First-principles data

When Mg3Sn2SiN6 [P31m] is calculated with SCAN (remark: doubtful), the hole mass (harmonic mean over directions) is 0.488 m_e.
We ran WC on ordered ZnSe0.5Te0.5 [P3m1] and found that its hole mass (harmonic mean over directions) is 0.216 m_e.
We ran DFT-PBEsol on LaLu5ScAlO12 [Cm] (remark: doubtful) and found that its hole mass (harmonic mean over directions) is 2.557 m_e.
When Ti2N2O [Cc] is calculated with DFT-PBEsol, the hole mass (harmonic mean over directions) is 1.056 m_e, the shear modulus (Hill average) is 96.90 GPa, the Young's modulus (Hill average) is 255.1 GPa, the Poisson's ratio (Hill average) is 0.317 and the longitudinal speed of sound in a polycrystal is 8.945 km/s.
When W3S4Se2 [Cm] is calculated with PBE+D3(BJ), the hole mass (harmonic mean over directions) is 0.685 m_e.
When a 2D sheet of lead(II) metavanadate (PbV2O6) [C2/m] (1L) is calculated with rev-vdW-DF2, the hole mass (harmonic mean over directions) is 3.290 m_e.
When Sc2GaN3 [I4/mmm] is calculated with WC, the hole mass (harmonic mean over directions) is 0.336 m_e.
When a 2D sheet of beta-zirconium chloronitride (2-layer stack) is calculated with r2SCAN+rVV10, the hole mass (harmonic mean over directions) is 1.411 m_e.
When KNa5Au2O2 [I4/mmm] is calculated with DFT-r2SCAN (remark: doubtful), the hole mass (harmonic mean over directions) is 1.456 m_e.
We ran DFT (LDA) on ordered Sc0.6In0.4N [C2/m] (remark: doubtful) and found that its hole mass (harmonic mean over directions) is 0.764 m_e.
We ran PBE+D3(BJ) on a 2D sheet of ordered W0.5Mo0.5Se2 [C2/m] (2-layer stack) and found that its hole mass (harmonic mean over directions) is 1.256 m_e.
We ran RPBE on Pb3Cd3Se2STe3 [Cm] and found that its hole mass (harmonic mean over directions) is 0.473 m_e and its energy of mixing from PbCdSeTe and PbCdSTe in the R3m structure is 0.789 meV/atom.
We ran PBE+D3(BJ) on a 2D sheet of zirconium(IV) molybdate (ZrMo2O8) [P-3m1] (2-layer stack) and found that its hole mass (harmonic mean over directions) is 5.287 m_e.
When a sheet of monoclinic GeP [C2/m] (2 layers) is calculated with r2SCAN+D3(BJ), the hole mass (harmonic mean over directions) is 0.947 m_e.
We ran DFT-PBEsol on ZrSiC2 [P63mc] and found that its hole mass (harmonic mean over directions) is 0.687 m_e.
We ran DFT-PBE on Mg3P2 [Pn-3m] and found that its hole mass (harmonic mean over directions) is 0.634 m_e.
When a 2D sheet of diarsenic tritelluride (As2Te3) [C2/m] (4-layer stack) is calculated with PBE+D3(BJ) (remark: doubtful), the hole mass (harmonic mean over directions) is 0.697 m_e.
When Al4SbPAs2 [Pm] is calculated with WC, the hole mass (harmonic mean over directions) is 0.254 m_e.
When a 2D sheet of SnPtSSe3 [Pm] (2-layer stack) is calculated with r2SCAN+rVV10, the hole mass (harmonic mean over directions) is 0.418 m_e.
We ran PBE+D3(BJ) on AuGaGeTe2Se2 [C2] and found that its hole mass (harmonic mean over directions) is 0.095 m_e.
We ran DFT-PBEsol on Zn2ScGa3O8 [R-3m] and found that its hole mass (harmonic mean over directions) is 1.532 m_e.
Experimentally, NaBr (Fm-3m) has a shear modulus of 12 GPa (polycrystal, 298 K), a Young's modulus of 28 GPa (cubic, polycrystal, 293 K), a C11 of 39.7 GPa (300 K), a C12 of 10.13 GPa (single crystal, 298 K) and a C44 of 9.7 GPa (rock-salt, single crystal, 293 K). When B1 sodium bromide is calculated with DFT-PBE, the hole mass (harmonic mean over directions) is 1.052 m_e, the shear modulus (Hill average) is 11.13 GPa, the Young's modulus (Hill average) is 28.01 GPa, the elastic constant C11 is 37.74 GPa, the elastic constant C12 is 10.10 GPa and the elastic constant C44 is 9.63 GPa.
We ran PBE+D3(BJ) on Zn3SSeTe [P3m1] and found that its hole mass (harmonic mean over directions) is 0.237 m_e.
We ran DFT (LDA) on a 2D sheet of WSeTe [P-3m1] (3-layer stack) and found that its hole mass (harmonic mean over directions) is 0.678 m_e.